DFT results

crystal  space group  functional  remark  calculated band gap E_g [eV]  experiment
orthorhombic MgSiN2  -  TASK  -  5.94  band gap 5.6 eV (wurtzite-type superstructure, orthorhombic, powder, X-ray absorption and emission spectroscopy)
monoclinic Tl2Hg3S4  C2/c, monoclinic  HSE06  -  2.32  optical gap 2.05 eV (at an unstated temperature)
high-temperature BaGeO3  -  HSE06  -  5.49  -
triclinic Zr7SiO16  P1, triclinic  HSE06  -  5.63  -
triclinic K2SiS3  P-1, triclinic  HSE06  -  3.99  -
rhombohedral Ga3O3N  R-3m, rhombohedral  HSE06  -  3.43  -
orthorhombic CeNiGa  Pnma, orthorhombic  r2SCAN  -  0.00  -
triclinic Hg3Cd8GeS12  P1, triclinic  HSEsol  -  1.15  -
monoclinic SrAlSiN3  Cc, monoclinic  DD-r2SCANH with spin-orbit coupling  -  5.43  -
tetragonal CuAuInGaTe4  I-4, tetragonal  HSE06+D3  -  0.90  -
LiBC  P63/mmc  HSE06  -  1.62  -
cubic HgIn4Te3  P-43m, cubic  HSE06  -  0.00  -
cubic CdTe2  Pa-3, cubic  HSE06  -  1.07  CdTe2 (Pa-3): band gap 1.08 eV (film, indirect gap)
tetragonal BaAg2GeTe4  I-42m, tetragonal  r2SCAN  without spin-orbit coupling  0.00  -
triclinic Y6Bi17WO36  P1, triclinic  HSE06  -  1.14  -
β-Al2Te3  P21/c  an optimally tuned hybrid with spin-orbit coupling  -  2.85  Al2Te3 (phase not stated): band gap 2.5 eV
wurtzite-derived Mg2PN3  -  HSE06  -  5.09  band gap 5.3 eV (powder, N K-edge X-ray emission and absorption spectroscopy)
MgZn2N2  P-3m1  r2SCAN  -  0.69  -
hexagonal Ti4SiN3  P63/mmc, hexagonal  HSE06  -  0.00  -
monoclinic HgAu2SiSe2S2  C2, monoclinic  HSE06  -  2.34  -
tetragonal SiS2  I-42d  B3LYP  -  4.82  -
SrCaGe  Pnma  HSE06  -  0.87  -
Ag2CdSnSe3S  P1  HSE06  -  1.13  -
chalcopyrite CdSiAs2  -  HSE06+D3  -  1.69  band gap 1.55 eV (chalcopyrite)
cubic ZrGa26As27  F-43m, cubic  HSE06  -  0.00  -
monoclinic Mg4Al3Cr4SbS16  P2/m, monoclinic  HSE06  -  1.15  -
In8SbP7  F-43m  r2SCAN  -  0.52  -
tetragonal LiHf4N5  I4/m, tetragonal  r2SCAN+rVV10  -  0.00  -
rhombohedral PbCdTe2  R-3m, rhombohedral  HSE06  -  0.15  -
rhombohedral Ga6Ge5  R-3c, rhombohedral  HSE06  -  0.09  -
monoclinic LiAsO3  C2/c, monoclinic  r2SCAN  -  3.96  -
tetragonal Be2SeS  P-4m2, tetragonal  r2SCAN  -  2.98  -